Calculated properties

Formula	Space group	System	Theory	Remark	Result	experiment
tetragonal Nb3W4Mo	P4mm	(110) facet, 4.5 Å thin film	HSE06	doubtful: it includes the strain energy of another functional's geometry	surface energy per unit area 3.11 J/m²	-
orthorhombic Pt5Ag	Cmmm	-	PBEsol	-	near-Fermi-level density of states (DOS, window half-width ≈ 0.2 eV) 1.141 states/eV per atom; shear modulus (VRH average) 75.47 GPa; Young's modulus E in the Hill approximation 206.1 GPa; νH 0.365; longitudinal sound speed in the polycrystalline material 4.248 km s⁻¹; isotropic aggregate VS 1.957 km s⁻¹	-
orthorhombic Ta2O5	Pmmn	-	DD-RSH-CAM	-	calculated largest Eg near the Fermi energy 4.997 eV; calculated gap between the highest occupied and lowest unoccupied levels 4.997 eV	Ta2O5 (Amm2): band gap = 4.0 eV (powder, diffuse reflectance)
tetragonal Ag2In3	P4/mbm	(100) facet, 7.5 Å thin film	mBEEF	doubtful	near-Fermi-level density of states (DOS, window half-width ≈ 0.2 eV) 0.382 states/eV per atom	-
rhombohedral TiRuO3	R-3	V_{O}^0 center, vs. pure elements, 40 atoms/cell	HSE06	doubtful: it includes the strain energy of another functional's geometry	E_f 4.19 eV	-
tetragonal K2TlFeO4	I-4	-	PBEsol+U	not the ground state	net magnetic moment μ 0.62 Bohr magnetons per atom	-
tetragonal Rb2MgCl2Br2	I4/mmm	(100) facet, 12.5 Å thin film	HSEsol	-	calculated min. direct gap 4.997 eV	-
trigonal PtNiCuAl3	P3m1	V_{Al}^0 center (next to 6 Al, 3 Cu, 2 Ni and 3 Pt), vs. pure elements, 36 atoms/cell	r2SCAN+SOC	doubtful	E_f 1.11 eV	-
monoclinic Li3Ba2NbN4	C2/c	(001) facet, 4.8 Å thin film	PBEsol	-	conduction band minimum below the vacuum level 1.12 eV	-
Ag5Al3	I4mm	Li substituting for Ag (site 2 of 4), 20% Li	PBEsol	-	near-Fermi-level density of states (DOS, window half-width ≈ 0.4 eV) 0.257 states/eV per atom	-
monoclinic Zn3SSe2	Cm	Sb_{Se} center (site 1 of 4), substituted fraction x = 1/12	PBEsol	-	calculated largest Eg near the Fermi energy 0.879 eV; calculated gap between the highest occupied and lowest unoccupied levels 0.000 eV	-
monoclinic BaCoTaO5	C2/c	(110) facet, 10.6 Å thin film	r²SCAN	-	E_vac − E_VBM 4.40 eV	-